First-principles data

HSE06 run on Ba2Nb4O18Ti3 [P2_1/c] finished: computed minimum direct energy gap = 4.43 eV
r2SCAN run on zinc thioaluminate [Fd-3m] finished: formation energy per atom = -1.21 eV atom⁻¹
r2SCAN run on AlB2-type scandium diboride finished: average volume per atom = 10.1 Å³/atom; vs measured: volume = 10.08 Å³/atom (diffraction)
r2SCAN run on Cu2La5Pd5 [C2/m] finished: rigidity modulus = 16 GPa, Young's modulus = 44 GPa
r2SCAN run on Bi2Rh3Sn(100) surface [Cmcm] finished: work function = 4.55 eV
r²SCAN, against HSE06's band edges run on wurtzite gallium(III) nitride [P6_3mc], Cr_Ga finished: donor transition level below the conduction band minimum = 0.83 eV, min(ET − EV, EC − ET) for the deepest defect level = 0.83 eV
r²SCAN+D4 run on ZrBr [R-3m], (0001) surface finished: work function = 3.43 eV
r²SCAN+U+rVV10 run on FHNiO [R3m] (remark: the magnetic order is undecided) finished: maximum magnetic moment on an individual atom = 1.71 μB, μ0M = 0.00 T, magnetic energy difference ΔE = E_other − EFM (lowest-energy other order) = 0.0 meV per magnetic atom
a learned potential, on slabs that it relaxed and DFT didn't run on silver niobium oxide [Cmcm], face: (1 3 1) finished: area-weighted surface energy of the Wulff shape (MLIP-relaxed slabs, no DFT relaxation) = 1.08 J/m², area fraction of the dominant facet family in the Wulff shape (MLIP-relaxed slabs, no DFT relaxation) = 41 %, flatness of the Wulff construction from slabs optimized with a machine-learned interatomic potential and not with DFT = 1.11, elongation of the Wulff polyhedron based on surface slabs relaxed by a machine-learned force field instead of DFT = 1.05, sphericity of the equilibrium crystal shape from slabs relaxed with a machine-learning potential rather than DFT = 0.94, {131} contribution to the surface area of the equilibrium crystal shape (ECS), from slabs optimized with an ML potential rather than DFT = 0.00 %
r2SCAN run on Al2Ca4N [I4_1/amd] finished: rigidity modulus = 38 GPa, Young's modulus = 91 GPa
r²SCAN+rVV10 run on RbCuZrTe3 [P21/m] finished: density = 5.46 g/cc, energy above the lowest-energy combination of other phases = -27 meV per atom, cohesive energy = 4.00 eV atom⁻¹
LDA run on AlN12Ta11 [R32] finished: total magnetic moment per atom = 0.00 Bohr magnetons per atom